Calculated properties

Crystal; Symmetry; experiment; Theory; Calculated band gap [eV]
hexagonal CCaK2O8Si2; P6_322; -; HSE06 hybrid DFT; 5.75
Ba4Y2Cu6O13; Pmmm; -; HSE06 hybrid DFT; 0.00
Ca2NiRuGe2; P-4m2; -; r2SCAN meta-GGA; 0.00
C13H17BrO3; P21; -; HSE06 hybrid DFT; 4.02
wurtzite-kesterite Ag2S4SiZn; -; optical gap 3.28 eV (at an unstated temperature, by diffuse reflectance spectroscopy); HSE06 hybrid DFT; 2.96
HfTiN2; P63/mmc; -; HSE06 hybrid DFT; 0.00
orthorhombic CoCr2Ru; Immm; -; r2SCAN meta-GGA; 0.00
orthorhombic AlF5Mg; Immm; -; HSE06 hybrid DFT; 9.35
triclinic C22H14O; P-1; -; HSE06 hybrid DFT; 3.22
monoclinic Al5Mg2Rh3; C2/c; -; r2SCAN meta-GGA; 0.00
monoclinic S2Se3Sn6Te; C2/m; -; r2SCAN+rVV10; 0.00
KCu3Te2; C2/m; -; HSE06 hybrid DFT; 1.36
triclinic Cl6CsHPt; P1; -; HSE06 hybrid DFT; 2.82
orthorhombic BrNpSe; Pmmn; -; HSE06 hybrid DFT; 2.38
trigonal FeK3O8P2; P-3m1; -; HSE06 hybrid DFT; 3.21
monoclinic C12H11N2O8V; P2_1/m; -; r2SCAN+rVV10; 2.39
Ca2MnO3(PO4); Cm; -; HSE06 hybrid DFT; 3.35
orthorhombic B4TiV; Immm; -; r2SCAN meta-GGA; 0.00
monoclinic CoIr2La8; C2/m; -; r2SCAN meta-GGA; 0.00
trigonal AmBa3O9Sc2; P-3m1; -; HSE06 hybrid DFT; 1.70
Li2TaNbRu2Ge2; P-4m2; -; HSE06 hybrid DFT; 1.03
orthorhombic ClHHgO4; Pbcm; -; HSE06 hybrid DFT; 4.43
NaLiIrCl6; P-31c; -; HSE06 hybrid DFT; 0.90
orthorhombic Cl4GaK; Pnna; -; r2SCAN+rVV10; 5.03